DFT results

* ordered Hf0.5Zr0.5S2 (C2/m): PBE+D3(BJ) V/N 21.7 Å³/atom
* Ga3NSb2 (I-4m2): DFT-r2SCAN V/N 21.9 Å³/atom
* ordered Ga0.5Al0.5N (R-3m): PET-OMAD-S (machine-learned potential) V/N 8.8 Å³/atom
* NaMgF3 (Pm-3m): DFT-PBE V/N 12.3 Å³/atom [lab value: NaMgF3 (Pnma): volume 11.25 Å³/atom (250 K, diffraction)]
* NbCs2SbO6 (Fm-3m): DFT-r2SCAN V/N 14.0 Å³/atom
* HfWO4 (P-421m): PET-OMat-S (machine-learned potential) (remark: doubtful: it relaxed to a cell whose proportions differ from the given one's by over 8%) V/N 12.6 Å³/atom
* ordered Si0.5Sn0.125Ge0.375 (Fmm2): DFT-PBE V/N 23.3 Å³/atom
* GaNiRuTi (P4mm): DFT-PBEsol V/N 13.2 Å³/atom
* PtSn3Se7S (Cm): PET-OMat-S (machine-learned potential) V/N 26.7 Å³/atom
* CsCl-type ZnLa: DFT-PBE V/N 26.5 Å³/atom [lab value: volume 26.37 Å³/atom (diffraction)]
* Al3Ti4Si4Ge (C2): PET-OMat-S (machine-learned potential) V/N 15.2 Å³/atom
* ordered K0.5Na0.5H (P4/mmm): DFT (LDA) V/N 16.9 Å³/atom
* NbTi2Hf2C3N2 (Imm2): DFT-r2SCAN V/N 11.1 Å³/atom
* In2GaSb3 (Imm2): MACE-MPA-0 (machine-learned potential) V/N 33.9 Å³/atom
* rock-salt MnO: SevenNet-0 (machine-learned potential) (remark: not the ground state) V/N 11.4 Å³/atom [lab value: volume 10.97 Å³/atom (diffraction)]
* SnHfSr2O6 (I4/m): MACE-MPA-0+D3(BJ) (machine-learned potential) V/N 13.5 Å³/atom
* InGa2AlP4 (Pm): MACE-MPA-0 (machine-learned potential) V/N 22.3 Å³/atom
* WRuO4 (P-421m): DFT-PBEsol V/N 10.7 Å³/atom
* chalcopyrite BeGeAs2: PET-OMat-S (machine-learned potential) V/N 20.3 Å³/atom
* Nb2Ta2YLa3O16 (C2): MACE-MPA-0 (machine-learned potential) V/N 13.8 Å³/atom
* Zn2SnSiN4 (Pc): DFT-r2SCAN V/N 11.8 Å³/atom
* V4GaS8 (F-43m): DFT-PBEsol V/N 16.7 Å³/atom [lab value: volume 17.34 Å³/atom (diffraction)]
* BaSO3 (Pnma): SevenNet-l3i5 (machine-learned potential) V/N 17.1 Å³/atom
* Cs2LiGaH4F2 (C2/m): DFT (LDA) V/N 14.9 Å³/atom